DFT results

According to PET-OMat-S (machine-learned potential), Cd2WGeO6 in R3 has a B0 of 90 GPa.
At the DFT-PBE level, Ag6InSn in P4/mmm shows a B0 of 78 GPa.
According to SevenNet-l3i5 (machine-learned potential), Mn2Ni4ZnSi in R-3m has a B0 of 146 GPa.
At the DFT (LDA) level, CuFeV4O12 in P-1 shows a B0 of 40 GPa.
At the vdW-DF-cx level, rhombohedral antimony(III) selenide in R-3m shows a B0 of 35 GPa. Experimentally, Sb2Se3 (Pnma) has a bulk modulus of 30 GPa (powder, pressure-volume equation of state).
At the DFT-PBEsol level, BaSrZr2O6 in Pmm2 shows a B0 of 155 GPa.
According to DFT (r2SCAN), TaMoC2 in P4/mmm has a B0 of 340 GPa.
According to DFT-PBE, tellurium-I has a B0 of 20 GPa. Measurements on it find a bulk modulus of 24 GPa.